Relaxed structures from a DFT study of interstitial P in LiTaO3 (R3c)

They can include metastable forms and reference structures, such as a clean host or a free molecule. Learned potentials proposed many of the starting structures, and made any amorphous part.

A periodic cell (Li16O48PTa16, charge +3), relaxed in r2SCAN with forces of up to 0.23 eV/Å left:
81
Lattice="5.1374 -8.8982 0 -5.1374 -8.8982 0 -5.1374 -2.9661 -9.201" pbc="T T T"
Li -5.141 -11.889 -9.166
Li -2.57 -7.445 -9.106
Ta -5.134 -14.863 -8.481
Ta -2.587 -10.397 -8.548
Ta -5.189 -5.996 -8.476
Ta -7.734 -10.355 -8.444
O -4.537 -13.31 -7.553
O -4.135 -16.182 -7.51
O -6.784 -15.069 -7.491
O -1.673 -14.988 -7.454
O -6.751 -11.722 -7.507
O -4.21 -10.617 -7.479
O -7.027 -8.843 -7.5
O -4.143 -7.229 -7.495
O -4.46 -4.435 -7.504
O -4.217 -19.47 -7.435
O -1.556 -11.638 -7.435
O -2.003 -8.925 -7.396
Li -5.181 -17.785 -7.018
Li -2.634 -13.254 -6.961
Li -5.127 -8.887 -6.876
Li -2.55 -4.492 -6.817
Ta -2.513 -16.315 -6.241
Ta 0.06 -12.023 -6.244
Ta -5.236 -11.939 -6.197
Ta -2.557 -7.373 -6.152
Li -3.138 -10.23 -5.986
O -3.557 -12.246 -5.299
O -3.716 -8.608 -5.259
O -3.505 -17.712 -5.225
O -3.318 -14.895 -5.155
O -6.193 -13.243 -5.207
O -1.031 -13.209 -5.219
O -5.718 -10.377 -5.171
O -3.22 -5.872 -5.176
O -3.476 -3.197 -5.192
O -0.925 -7.708 -5.138
O -6.131 -7.615 -5.149
O -0.548 -10.479 -4.933
Li -7.625 -10.461 -4.558
Li -0.127 -5.934 -4.551
Li 0.005 -14.855 -4.534
P -1.973 -10.466 -4.14
Ta -2.68 -13.514 -3.982
Ta 0.295 -8.783 -3.893
Ta -5.14 -8.904 -3.842
Ta -2.589 -4.452 -3.841
O -1.888 -11.702 -3.084
O -1.595 -9.306 -3.036
O -1.642 -18.008 -2.879
O -1.578 -14.638 -2.906
O -4.213 -13.525 -2.86
O 0.914 -13.54 -2.869
O -4.497 -7.356 -2.896
O -1.541 -5.783 -2.898
O -1.916 -2.919 -2.893
O -4.116 -10.177 -2.802
O 1.041 -10.188 -2.849
O 0.733 -7.324 -2.843
Li -5.139 -11.848 -2.359
Li -2.582 -7.387 -2.298
Li -2.478 -16.301 -2.232
Li 0.05 -11.831 -2.228
Ta -0.007 -14.813 -1.582
Ta 2.596 -10.408 -1.551
Ta -0.034 -5.919 -1.528
Ta -2.669 -10.393 -1.393
O -1.031 -16.144 -0.616
O -0.676 -13.301 -0.605
O -3.573 -11.783 -0.57
O 1.562 -11.719 -0.598
O -0.95 -10.601 -0.617
O 1.928 -8.873 -0.578
O -1.035 -7.274 -0.618
O -3.521 -6.156 -0.572
O 1.614 -6.114 -0.556
O -0.707 -4.409 -0.558
O -0.9 -1.684 -0.563
O -3.26 -8.848 -0.549
Li 2.497 -13.365 -0.03
Li 5.085 -8.867 -0.015

A periodic cell (Li16O48PTa16, charge +3), relaxed in r2SCAN with forces of up to 0.28 eV/Å left:
81
Lattice="5.1374 -8.8982 0 -5.1374 -8.8982 0 -5.1374 -2.9661 -9.201" pbc="T T T"
Li -2.663 -7.434 -9.157
Li -2.565 -16.342 -9.072
Li -4.699 -3.234 -8.786
Ta -5.157 -14.817 -8.428
Ta -7.694 -10.36 -8.448
Ta -2.618 -10.398 -8.423
Ta -5.164 -5.974 -8.422
O -4.204 -19.55 -7.515
O -4.453 -13.307 -7.467
O -6.68 -11.677 -7.457
O -1.53 -11.678 -7.52
O -1.911 -8.857 -7.515
O -7.076 -8.819 -7.485
O -4.11 -7.29 -7.479
O -4.155 -16.137 -7.449
O -1.643 -15.056 -7.414
O -6.802 -14.974 -7.444
O -4.218 -10.571 -7.442
Li -5.157 -8.883 -7.393
O -4.496 -4.46 -7.436
Li -2.497 -13.347 -6.87
Li 0.011 -8.936 -6.87
Li -2.612 -4.382 -6.859
Ta -5.12 -11.944 -6.213
Ta -2.511 -7.357 -6.207
Ta -2.601 -16.311 -6.13
Ta -0.02 -11.861 -6.13
O -3.551 -17.656 -5.174
O -3.227 -14.781 -5.154
O -6.126 -13.229 -5.192
O -1.06 -13.163 -5.217
O -3.518 -12.02 -5.17
O -5.892 -10.407 -5.151
O -0.607 -10.326 -5.174
O -3.488 -8.794 -5.194
O -0.906 -7.619 -5.2
O -3.489 -3.223 -5.205
O -6.059 -7.626 -5.108
O -3.23 -5.949 -5.12
Li -0.063 -14.771 -4.734
Li 2.442 -10.448 -4.615
Li -2.457 -10.423 -4.525
Li 0.019 -5.961 -4.525
Ta -5.043 -9.042 -4.198
Ta -2.621 -13.324 -3.866
Ta -0.004 -8.852 -3.857
Ta -2.488 -4.442 -3.899
O -1.521 -14.586 -2.917
O -4.235 -13.516 -2.864
O 0.921 -13.448 -2.908
O -1.922 -11.788 -2.917
O -4.144 -10.168 -2.882
O 1.072 -10.164 -2.895
O -1.615 -9.111 -2.881
O 0.641 -7.325 -2.907
O -1.599 -5.77 -2.86
O -1.933 -2.887 -2.91
O -1.452 -17.857 -2.602
O -4.632 -7.533 -2.631
Li -0.035 -11.692 -2.411
Li -2.645 -16.138 -2.325
Li -2.531 -7.44 -2.187
Li -0.015 -2.923 -2.216
Ta 0.041 -14.51 -1.614
Ta -2.554 -10.422 -1.563
Ta -0.01 -5.915 -1.555
P -0.344 -17.32 -1.535
Ta 2.479 -10.492 -1.491
O -1.11 -16.07 -0.812
O 1.506 -11.817 -0.582
O -3.604 -11.672 -0.574
O -0.885 -10.62 -0.593
O -0.994 -7.218 -0.557
O 1.62 -6.163 -0.566
O -3.57 -6.128 -0.575
O -0.764 -13.275 -0.505
O -3.018 -8.866 -0.544
O 1.935 -8.908 -0.531
O -0.651 -4.45 -0.517
O -1.043 -1.861 -0.521
Li -0.044 -8.891 -0.086

A periodic cell (Li16O48PTa16, charge +1), relaxed in r2SCAN with forces of up to 0.19 eV/Å left:
81
Lattice="5.1374 -8.8982 0 -5.1374 -8.8982 0 -5.1374 -2.9661 -9.201" pbc="T T T"
Li -5.044 -11.95 -9.142
Ta -7.443 -10.365 -8.673
P -5.37 -18.507 -8.563
Ta -5.192 -14.83 -8.508
Ta -2.619 -10.417 -8.458
Ta -5.192 -5.902 -8.484
O -4.268 -19.434 -7.837
O -1.735 -14.993 -7.573
O -7.073 -8.841 -7.575
O -4.537 -4.288 -7.612
O -4.18 -16.144 -7.529
O -6.824 -15.04 -7.527
O -4.548 -13.296 -7.536
O -6.744 -11.688 -7.521
O -1.663 -11.741 -7.45
O -4.29 -10.623 -7.537
O -2.486 -8.717 -7.49
O -4.328 -7.077 -7.335
Li -2.671 -13.367 -6.898
Li -7.746 -13.307 -6.942
Li -5.108 -8.879 -6.845
Li 0.021 -8.591 -6.472
Ta -2.561 -16.296 -6.22
Ta -0.042 -11.909 -6.176
Ta -5.135 -11.849 -6.181
Ta -2.655 -7.369 -6.149
O -3.609 -17.594 -5.264
O -0.608 -10.275 -5.323
O -3.492 -3.11 -5.295
O -3.191 -14.753 -5.236
O -6.141 -13.195 -5.242
O -0.953 -13.194 -5.188
O -3.49 -12.067 -5.234
O -5.789 -10.323 -5.214
O -6.099 -7.625 -5.228
O -0.972 -7.6 -5.218
O -3.287 -5.797 -5.19
O -3.602 -8.691 -5.117
Li -2.584 -19.237 -4.608
Li -5.146 -14.844 -4.637
Li -2.566 -10.349 -4.61
Li -5.149 -5.978 -4.589
Ta -2.55 -13.353 -3.889
Ta -5.171 -8.897 -3.864
Ta -0.018 -8.885 -3.868
Ta -2.525 -4.414 -3.935
O -1.925 -11.773 -2.976
O -1.663 -9.095 -2.956
O 0.661 -7.331 -2.986
O -1.517 -5.721 -2.952
O -1.926 -2.864 -2.967
O -1.704 -17.965 -2.93
O -1.535 -14.631 -2.909
O -4.195 -13.495 -2.919
O 0.975 -13.451 -2.89
O -4.179 -10.2 -2.871
O 0.968 -10.217 -2.936
O -4.534 -7.324 -2.939
Li -2.589 -7.386 -2.438
Li -2.57 -16.276 -2.33
Li -0.021 -11.827 -2.257
Li -0.044 -2.91 -2.267
Ta 0.089 -5.872 -1.651
Ta 0.147 -14.716 -1.642
Ta -2.565 -10.408 -1.605
Ta 2.532 -10.377 -1.608
O -3.219 -6.144 -0.849
O -0.903 -16.349 -0.669
O -0.703 -13.191 -0.731
O -3.143 -8.822 -0.679
O -0.808 -7.319 -0.65
O 1.733 -6.162 -0.719
O -0.946 -1.705 -0.681
O -3.575 -11.678 -0.589
O 1.546 -11.693 -0.63
O -0.922 -10.549 -0.636
O 1.913 -8.85 -0.613
O -0.594 -4.417 -0.607
Li -4.987 -9.128 -0.16
Li -2.574 -13.331 -0.002
Li -2.546 -4.406 -0.013

A periodic cell (Li16O48PTa16, charge +1), relaxed in r2SCAN with forces of up to 0.14 eV/Å left:
81
Lattice="5.1374 -8.8982 0 -5.1374 -8.8982 0 -5.1374 -2.9661 -9.201" pbc="T T T"
Li -7.732 -16.247 -9.188
Li -5.429 -11.991 -8.782
Ta -5.173 -14.862 -8.529
Ta -7.822 -10.392 -8.451
Ta -2.55 -10.387 -8.467
Ta -5.159 -5.955 -8.491
O -4.258 -10.711 -7.607
Li -5.213 -8.984 -7.559
O -4.159 -16.142 -7.534
O -6.81 -15.116 -7.53
O -1.658 -15.049 -7.481
O -4.569 -13.326 -7.544
O -1.634 -11.785 -7.549
O -6.78 -11.719 -7.473
O -1.921 -8.941 -7.465
O -4.157 -7.284 -7.526
O -4.493 -4.424 -7.529
O -4.347 -19.484 -7.444
O -7.161 -8.902 -7.36
Li -5.135 -17.776 -6.945
Li -2.631 -13.374 -6.884
Li -2.572 -4.488 -6.894
Ta -2.596 -16.314 -6.213
Ta -0.014 -11.962 -6.209
Ta -5.187 -11.9 -6.151
Ta -2.586 -7.478 -6.19
O -3.638 -17.625 -5.195
O -3.275 -14.799 -5.184
O -6.163 -13.277 -5.245
O -1.052 -13.248 -5.231
O -3.525 -12.078 -5.219
O -0.727 -10.477 -5.156
O -5.828 -10.391 -5.21
O -3.606 -8.793 -5.231
O -0.964 -7.703 -5.2
O -3.256 -5.968 -5.209
O -3.52 -3.287 -5.22
O -6.193 -7.598 -5.056
Li -7.766 -10.409 -4.76
Li -0.032 -6.005 -4.662
Li -0.061 -14.842 -4.557
Li -2.622 -10.411 -4.562
Ta -0.048 -9.106 -3.952
Ta -2.61 -13.338 -3.899
Ta -5.124 -8.946 -3.93
Ta -2.59 -4.61 -3.915
Li -2.356 -16.347 -3.35
O 1.129 -10.478 -3.136
O -1.65 -18.116 -2.965
O -1.781 -9.131 -3.003
O 0.876 -7.344 -3.009
O -1.588 -14.658 -2.943
O 0.947 -13.635 -2.897
O -4.223 -13.547 -2.872
O -1.942 -11.831 -2.909
O -4.176 -10.272 -2.916
O -4.548 -7.422 -2.885
O -1.539 -5.895 -2.934
O -1.788 -3.103 -2.92
Li -0.007 -11.964 -2.327
Li -2.642 -7.455 -2.285
Li -5.038 -11.908 -2.242
Ta 2.667 -10.633 -1.782
P 0.544 -8.329 -1.701
Ta -0.094 -14.89 -1.577
Ta -2.599 -10.373 -1.615
Ta 0.02 -5.9 -1.553
O 1.835 -8.852 -0.907
O -0.711 -13.304 -0.656
O 1.537 -11.72 -0.668
O -1.069 -16.221 -0.602
O -3.615 -11.686 -0.621
O -0.964 -10.569 -0.611
O -3.229 -8.838 -0.619
O -0.68 -4.38 -0.578
O -0.969 -1.698 -0.611
O -3.683 -6.13 -0.497
O 1.6 -6.066 -0.478
O -1.253 -6.901 -0.381
Li 2.514 -13.4 -0.03
Li 5.082 -8.937 -0.028

A periodic cell (Li16O48PTa16, charge -3), relaxed in r2SCAN with forces of up to 0.24 eV/Å left:
81
Lattice="5.1374 -8.8982 0 -5.1374 -8.8982 0 -5.1374 -2.9661 -9.201" pbc="T T T"
Li -7.618 -7.434 -9.123
Ta -5.144 -14.718 -8.511
Ta -2.617 -10.436 -8.484
Ta -5.09 -5.908 -8.499
Ta -7.765 -10.334 -8.33
O -4.489 -19.922 -8.022
Li -5.088 -17.698 -7.922
O -6.899 -8.659 -7.686
O -4.11 -16.017 -7.544
O -6.751 -14.997 -7.488
O -1.574 -15.027 -7.518
O -4.467 -13.259 -7.491
O -1.865 -8.862 -7.534
O -4.078 -7.252 -7.51
O -6.761 -11.712 -7.412
O -1.685 -11.688 -7.398
O -4.224 -10.524 -7.443
O -4.496 -4.564 -7.296
Li -5.131 -8.829 -6.973
Li -2.515 -13.383 -6.921
Li -2.581 -4.46 -6.767
Ta 0.065 -11.664 -6.251
Ta -2.61 -16.343 -6.195
Ta -5.139 -11.855 -6.193
Ta -2.48 -7.48 -6.211
P -3.487 -18.574 -5.997
Li -5.09 -5.803 -5.559
O -3.11 -14.528 -5.468
O -6.116 -13.191 -5.168
O -0.937 -13.102 -5.188
O -5.716 -10.34 -5.151
O -3.526 -8.731 -5.201
O -5.992 -7.598 -5.247
O -0.901 -7.591 -5.159
O -3.159 -5.962 -5.191
O -3.54 -11.997 -5.117
O -0.855 -10.444 -5.056
O -3.516 -3.352 -5.142
Li -4.927 -14.841 -4.624
Li -2.635 -10.362 -4.494
O -3.487 -16.584 -4.408
Li -2.288 -1.734 -4.295
Ta 0.137 -8.944 -4.054
Ta -2.484 -13.349 -4.014
Ta -5.12 -8.82 -3.925
Ta -2.584 -4.534 -3.872
O -4.183 -13.753 -2.984
O -1.579 -18.024 -2.891
O -1.576 -14.689 -2.922
O -1.938 -11.888 -2.868
O -4.123 -10.195 -2.914
O 1.091 -10.24 -2.898
O -1.595 -9.171 -2.943
O -1.87 -2.966 -2.88
O 0.959 -13.524 -2.799
O -4.44 -7.417 -2.785
O -1.619 -5.83 -2.843
Li -2.697 -16.326 -2.647
O 0.403 -7.633 -2.477
Li -0.005 -11.821 -2.391
Li -5.049 -11.976 -2.326
Li -2.47 -7.505 -2.184
Ta -2.534 -10.345 -1.667
Ta -0.055 -14.814 -1.633
Ta 2.614 -10.42 -1.566
Ta -0.012 -5.961 -1.565
Li -0.05 -8.767 -0.893
O -0.848 -10.566 -0.679
O -3.056 -8.818 -0.681
O -0.605 -4.321 -0.683
O -1.077 -16.104 -0.619
O -3.528 -11.669 -0.603
O 1.621 -11.708 -0.59
O 1.937 -8.899 -0.573
O -0.871 -1.608 -0.57
O -0.66 -13.311 -0.546
O -1.106 -7.148 -0.466
O 1.591 -6.112 -0.51
Li -5.039 -8.795 -0.426
O -3.67 -6.105 -0.403
Li 2.547 -4.444 -0.004

A periodic cell (Li38O114PTa38, charge -3), relaxed in r2SCAN with forces of up to 0.12 eV/Å left:
191
Lattice="7.706 10.3812 4.6005 12.8434 -1.483 -4.6005 -5.1374 11.8642 -4.6005" pbc="T T T"
Li 8.121 10.151 -8.878
O 8.654 11.58 -7.555
O 8.333 8.894 -7.491
O 6.117 10.552 -7.45
Li 5.105 8.903 -6.866
Li 10.279 8.886 -6.866
Ta 10.277 5.958 -6.179
Ta 2.572 10.412 -6.221
Ta 7.695 10.381 -6.16
Ta 10.22 14.805 -6.189
Li 5.093 11.922 -5.655
O 9.3 4.597 -5.214
O 6.781 5.718 -5.223
O 11.894 5.84 -5.173
O 4.49 7.456 -5.197
O 9.586 7.481 -5.238
O 6.707 9.047 -5.194
O 1.554 9.054 -5.215
O 11.804 9.06 -5.226
O -0.912 10.141 -5.242
O 4.218 10.167 -5.224
O 9.349 10.192 -5.211
O 1.892 11.898 -5.196
O 7.049 11.887 -5.192
O 12.147 11.916 -5.215
O 9.267 13.494 -5.189
O 11.897 14.624 -5.24
O 6.753 14.66 -5.151
O 9.598 16.341 -5.243
O 11.782 17.988 -5.238
O 4.072 13.564 -5.103
Li 10.446 2.886 -4.734
Li 12.801 16.352 -4.713
Li 2.567 7.445 -4.598
Li -0.02 11.844 -4.558
O 11.804 1.248 -4.498
Li 7.684 7.402 -4.543
Li 12.825 7.453 -4.545
Li 10.252 11.87 -4.526
Li 7.702 16.334 -4.548
Ta 10.368 -0.065 -4.085
Ta 12.842 4.442 -3.963
Ta 7.731 4.441 -3.889
Ta 0.019 8.905 -3.895
Ta 5.143 8.934 -3.876
Ta 10.256 8.899 -3.882
Ta 2.552 13.319 -3.872
Ta 7.661 13.347 -3.891
Ta -2.535 13.361 -3.928
Ta 12.806 13.36 -3.873
Ta 15.362 17.737 -3.864
Ta 10.33 17.792 -3.927
O 13.825 3.104 -2.965
O 11.205 4.114 -2.963
O 8.611 17.554 -2.952
O 8.64 -0.266 -2.879
O 5.778 1.524 -2.939
O 3.576 3.128 -2.934
O 8.669 3.129 -2.886
O 6.063 4.245 -2.932
O 3.228 5.998 -2.92
O 8.359 5.976 -2.937
O 13.455 5.99 -2.927
O 1.003 7.567 -2.911
O 6.126 7.577 -2.915
O 11.227 7.565 -2.919
O -1.659 8.699 -2.936
O 3.492 8.726 -2.914
O 8.606 8.69 -2.935
O 13.69 8.707 -2.936
O 0.629 10.426 -2.914
O 10.882 10.428 -2.903
O 16.029 10.431 -2.947
O -1.574 12.011 -2.938
O 3.487 12.011 -2.851
O 8.666 12.018 -2.9
O 13.81 12.025 -2.927
O 11.169 13.135 -2.928
O 16.327 13.145 -2.913
O 0.867 13.155 -2.909
O 6.053 13.169 -2.851
O 3.198 14.848 -2.883
O -1.927 14.868 -2.918
O 8.344 14.851 -2.909
O 13.48 14.863 -2.908
O 0.986 16.447 -2.929
O 11.268 16.444 -2.921
O 16.396 16.428 -2.905
O 6.121 16.47 -2.925
O 3.457 17.591 -2.908
O 13.74 17.591 -2.872
O 10.88 19.265 -2.856
Li 12.712 1.427 -2.795
O 16.266 7.562 -2.834
O 5.802 10.382 -2.814
O 10.657 1.301 -2.534
Li 7.731 1.439 -2.4
Li -0.016 5.904 -2.398
Li 5.149 5.928 -2.26
Li 10.261 5.891 -2.26
Li 15.417 5.893 -2.258
Li 12.799 10.387 -2.268
Li -0.028 14.838 -2.254
Li 10.262 14.806 -2.255
Li 15.397 14.815 -2.253
Li 5.135 14.855 -2.277
Li 7.722 19.248 -2.294
Li 2.532 10.39 -2.213
Li 7.714 10.346 -2.129
Ta -0.025 2.938 -1.6
Ta 10.275 2.919 -1.591
Ta 5.158 2.984 -1.588
Ta 2.584 7.425 -1.591
Ta 7.702 7.428 -1.568
Ta 12.814 7.391 -1.588
Ta 18 7.59 -1.637
Ta -0.032 11.889 -1.58
Ta 5.1 11.88 -1.632
Ta 10.207 11.854 -1.556
Ta 15.393 11.854 -1.598
Ta 2.529 16.271 -1.597
Ta 7.733 16.333 -1.606
Ta 12.828 16.311 -1.569
Ta 5.144 20.702 -1.618
O -0.521 4.796 -0.865
O 9.638 13.448 -0.672
O 4.212 16.123 -0.653
O 2.044 0.002 -0.614
O 4.162 1.642 -0.63
O 1.668 2.74 -0.648
O 6.758 2.771 -0.592
O 4.482 4.502 -0.648
O 9.585 4.51 -0.62
O 6.693 6.093 -0.611
O 11.801 6.067 -0.644
O 4.243 7.244 -0.627
O 9.351 7.211 -0.621
O 14.412 7.207 -0.575
O 12.157 8.94 -0.627
O 1.901 8.962 -0.636
O 7.138 8.957 -0.64
O 14.356 10.54 -0.648
O 4.038 10.585 -0.642
O 9.204 10.588 -0.571
O 16.963 11.637 -0.552
O 1.581 11.669 -0.599
O 11.884 11.661 -0.617
O 4.473 13.378 -0.565
O 14.762 13.397 -0.637
O 1.539 14.953 -0.624
O 6.69 15.01 -0.637
O 11.851 14.975 -0.615
O 9.364 16.128 -0.625
O 1.909 17.741 -0.553
O 7.056 17.832 -0.619
O 4.107 19.437 -0.611
O 1.549 20.31 -0.6
O 1.67 6.149 -0.543
O 17.08 8.827 -0.474
O 6.656 11.666 -0.485
Li 5.168 8.957 -0.301
Li 7.683 4.442 0.012
Li 2.589 4.471 0.02
Li 10.197 8.917 0.03
Li 2.528 13.32 0.033
Li 12.835 13.345 0.03
Li 7.736 13.361 0.023
Li 15.286 8.899 0.075
Li 5.137 17.817 0.05
Ta 10.231 5.888 0.7
Ta 5.123 5.958 0.741
Ta 2.523 10.341 0.734
Ta 12.805 10.38 0.698
Ta 10.276 14.835 0.724
Ta 5.117 14.894 0.681
Ta 7.611 10.445 0.899
O 5.719 9.884 1.227
Li 5.127 11.932 1.446
O 8.508 12.093 1.478
O 3.467 5.699 1.663
O 10.923 7.434 1.665
O 8.694 9.039 1.675
O 13.827 9.057 1.662
O 11.175 10.164 1.668
O 6.145 13.62 1.669
O 8.65 14.655 1.654
O 5.764 16.416 1.652
O 5.734 7.376 1.786
Li 10.278 11.886 2.296
Li 7.658 7.404 2.384
P 6.862 11.041 3.264

A periodic cell (Li16O48PTa16, charge -2, atomic moments summing to 0.7 μB), relaxed in r2SCAN with forces of up to 0.20 eV/Å left:
81
Lattice="5.1374 -8.8982 0 -5.1374 -8.8982 0 -5.1374 -2.9661 -9.201" pbc="T T T"
Li -7.658 -7.415 -9.174
Ta -5.134 -14.72 -8.515
Ta -2.624 -10.438 -8.499
Ta -5.092 -5.911 -8.508
Ta -7.683 -10.303 -8.357
Li -5.107 -17.707 -7.96
O -4.446 -19.712 -7.82
O -6.849 -8.648 -7.733
O -4.079 -16.029 -7.581
O -6.741 -15 -7.492
O -1.57 -14.986 -7.493
O -4.458 -13.271 -7.48
O -1.884 -8.86 -7.542
O -4.079 -7.224 -7.49
O -6.755 -11.702 -7.419
O -1.659 -11.704 -7.44
O -4.215 -10.53 -7.449
O -4.508 -4.494 -7.372
Li -5.095 -8.824 -6.928
Li -2.547 -13.372 -6.849
Li -2.593 -4.444 -6.79
Ta -2.576 -16.303 -6.232
Ta -5.136 -11.859 -6.2
Ta -0.008 -11.73 -6.176
Ta -2.465 -7.478 -6.221
P -3.457 -18.501 -5.99
Li -5.082 -5.854 -5.557
O -3.185 -14.62 -5.369
O -5.964 -7.604 -5.275
O -6.147 -13.163 -5.17
O -0.987 -13.163 -5.221
O -5.695 -10.332 -5.167
O -3.5 -8.729 -5.203
O -0.862 -7.577 -5.174
O -3.157 -5.951 -5.204
O -3.559 -3.338 -5.151
O -3.527 -12.042 -5.145
O -0.891 -10.465 -5.034
Li -5.043 -14.759 -4.625
Li -2.687 -10.392 -4.485
O -3.331 -16.876 -4.447
Li -2.266 -1.782 -4.336
Ta -2.521 -13.364 -3.952
Ta 0.091 -8.949 -4.049
Ta -5.106 -8.816 -3.929
Ta -2.613 -4.545 -3.868
O -4.212 -13.678 -2.965
O -1.546 -18.044 -2.889
O -1.604 -14.713 -2.897
O -1.94 -11.892 -2.864
O -4.092 -10.197 -2.936
O 1.061 -10.224 -2.899
O -1.579 -9.141 -2.882
O -1.896 -2.964 -2.894
O 0.929 -13.52 -2.815
O -4.427 -7.397 -2.821
O -1.622 -5.811 -2.846
Li -2.672 -16.388 -2.651
O 0.436 -7.536 -2.603
Li -5.083 -11.926 -2.341
Li -0.006 -11.819 -2.325
Li -2.497 -7.473 -2.171
Ta -0.047 -14.838 -1.632
Ta 2.621 -10.413 -1.584
Ta -2.558 -10.335 -1.635
Ta 0.001 -5.936 -1.57
Li -0.029 -8.798 -1.016
O -0.86 -10.575 -0.677
O -0.625 -4.324 -0.675
O -1.033 -16.122 -0.585
O -3.532 -11.684 -0.603
O 1.611 -11.693 -0.609
O 1.931 -8.868 -0.621
O -3.123 -8.838 -0.616
O -0.876 -1.623 -0.584
O -0.637 -13.331 -0.539
O -1.071 -7.198 -0.522
O -3.621 -6.124 -0.454
O 1.599 -6.105 -0.524
Li -5.065 -8.822 -0.161
Li -2.565 -13.341 -0.003

A periodic cell (Li16O48PTa16, charge +2, atomic moments summing to 0.7 μB), relaxed in r2SCAN with forces of up to 0.23 eV/Å left:
81
Lattice="5.1374 -8.8982 0 -5.1374 -8.8982 0 -5.1374 -2.9661 -9.201" pbc="T T T"
Li -2.56 -16.273 -9.192
Li -2.579 -7.421 -9.179
Ta -7.418 -10.398 -8.661
Ta -5.193 -14.791 -8.508
Ta -5.164 -5.926 -8.506
P -5.164 -18.39 -8.448
Ta -2.775 -10.425 -8.448
O -4.218 -19.532 -7.841
O -4.533 -13.238 -7.558
O -7.094 -8.856 -7.57
O -4.548 -4.339 -7.582
O -4.122 -16.032 -7.508
O -6.812 -15.038 -7.522
O -1.671 -15.005 -7.548
O -6.748 -11.73 -7.51
O -1.661 -11.645 -7.45
O -4.376 -10.56 -7.525
O -2.221 -8.812 -7.538
O -4.226 -7.195 -7.467
Li -2.639 -4.435 -6.953
Li -2.643 -13.361 -6.917
Li -5.183 -8.851 -6.8
Li -0.004 -8.45 -6.475
Ta -2.551 -16.289 -6.215
Ta -5.167 -11.875 -6.158
Ta -0.056 -11.902 -6.178
Ta -2.654 -7.385 -6.173
O -3.62 -17.574 -5.27
O -0.594 -10.28 -5.305
O -3.501 -3.14 -5.29
O -3.18 -14.752 -5.227
O -6.138 -13.224 -5.221
O -0.975 -13.191 -5.201
O -3.506 -12.064 -5.228
O -5.811 -10.339 -5.207
O -3.615 -8.718 -5.19
O -6.068 -7.631 -5.243
O -0.999 -7.583 -5.204
O -3.28 -5.839 -5.211
Li -5.16 -5.976 -4.661
Li -5.121 -14.867 -4.634
Li -2.559 -10.347 -4.63
Li 2.523 -10.34 -4.63
Ta -2.562 -13.344 -3.895
Ta -5.173 -8.905 -3.873
Ta -0.02 -8.891 -3.872
Ta -2.533 -4.424 -3.946
O -1.912 -11.79 -2.976
O -1.669 -9.11 -2.973
O 0.642 -7.32 -2.994
O -1.932 -2.882 -2.966
O -1.684 -17.958 -2.918
O -1.562 -14.644 -2.881
O -4.215 -13.502 -2.932
O 0.945 -13.448 -2.912
O -4.168 -10.211 -2.902
O 0.991 -10.197 -2.934
O -4.549 -7.342 -2.914
O -1.571 -5.735 -2.931
Li -2.601 -7.429 -2.42
Li 2.519 -7.396 -2.351
Li -0.016 -11.771 -2.263
Li -0.029 -2.915 -2.276
Ta 0.108 -14.68 -1.704
Ta 0.053 -5.86 -1.671
Ta -2.576 -10.413 -1.624
Ta 2.567 -10.397 -1.618
O -3.291 -6.166 -0.784
O -0.682 -13.214 -0.683
O -0.916 -10.564 -0.665
O -3.133 -8.834 -0.693
O -0.825 -7.333 -0.676
O 1.68 -6.16 -0.687
O -0.924 -1.699 -0.671
O -3.573 -11.698 -0.618
O 1.553 -11.673 -0.634
O 1.932 -8.83 -0.634
O -0.634 -4.411 -0.632
O -0.883 -16.187 -0.409
Li -4.995 -9.084 -0.1
Li 0.067 -9.018 -0.028

A periodic cell (Li16O48PTa16, charge -1), relaxed in r2SCAN with forces of up to 0.34 eV/Å left:
81
Lattice="5.1374 -8.8982 0 -5.1374 -8.8982 0 -5.1374 -2.9661 -9.201" pbc="T T T"
Li -7.675 -16.287 -9.193
Li -2.566 -16.33 -9.161
Li -0.005 -11.893 -9.161
Ta -5.137 -14.724 -8.517
Ta -7.545 -10.361 -8.546
Ta -2.617 -10.411 -8.524
Ta -5.109 -5.924 -8.533
Li -5.107 -17.69 -7.917
O -6.954 -8.741 -7.719
O -4.076 -16.037 -7.587
O -6.745 -14.99 -7.499
O -1.559 -14.988 -7.473
O -4.447 -13.267 -7.497
O -1.553 -11.693 -7.513
O -4.172 -10.536 -7.454
O -1.887 -8.836 -7.547
O -4.102 -7.193 -7.466
O -4.514 -4.373 -7.509
O -6.739 -11.666 -7.409
O -4.158 -19.348 -7.317
Li -2.567 -13.372 -6.86
Li -5.139 -8.849 -6.877
Li -2.606 -4.412 -6.837
Ta -2.591 -16.276 -6.209
Ta -5.102 -11.877 -6.2
Ta -2.47 -7.47 -6.224
Ta -0.085 -11.87 -6.126
P -3.539 -18.413 -5.819
Li -5.082 -5.972 -5.515
O -3.236 -14.63 -5.325
O -5.975 -7.645 -5.3
O -0.991 -13.27 -5.209
O -6.143 -13.131 -5.166
O -3.473 -12.054 -5.178
O -5.642 -10.326 -5.2
O -3.484 -8.715 -5.192
O -0.884 -7.551 -5.152
O -3.165 -5.924 -5.217
O -3.569 -3.319 -5.188
O -0.872 -10.489 -5.078
Li -5.105 -14.759 -4.628
Li -7.323 -10.744 -4.455
Li -2.673 -10.394 -4.502
O -3.291 -16.967 -4.446
Ta 0.064 -8.933 -4.043
Ta -2.55 -13.383 -3.914
Ta -5.106 -8.833 -3.927
Ta -2.635 -4.544 -3.877
O -1.544 -18.065 -2.906
O -1.64 -14.728 -2.863
O -4.239 -13.596 -2.949
O -1.946 -11.888 -2.87
O -4.106 -10.213 -2.935
O -1.629 -9.136 -2.865
O -4.441 -7.373 -2.872
O -1.613 -5.779 -2.852
O -1.938 -2.945 -2.926
O 0.91 -13.517 -2.834
O 0.969 -10.176 -2.803
Li -2.666 -16.429 -2.673
O 0.456 -7.458 -2.659
Li -5.121 -11.853 -2.337
Li -0.025 -11.835 -2.266
Li -2.522 -7.444 -2.345
Ta -0.034 -14.85 -1.629
Ta 2.594 -10.416 -1.614
Ta -2.583 -10.343 -1.632
Ta 0.05 -5.899 -1.617
Li 0.031 -8.864 -1.16
O -0.896 -10.576 -0.663
O -0.615 -13.331 -0.553
O -3.549 -11.712 -0.623
O 1.596 -11.688 -0.61
O -3.216 -8.863 -0.551
O 1.972 -8.831 -0.647
O -0.989 -7.266 -0.59
O -0.653 -4.365 -0.628
O -0.899 -1.673 -0.618
O -0.947 -16.13 -0.518
O -3.571 -6.166 -0.527
O 1.631 -6.086 -0.544
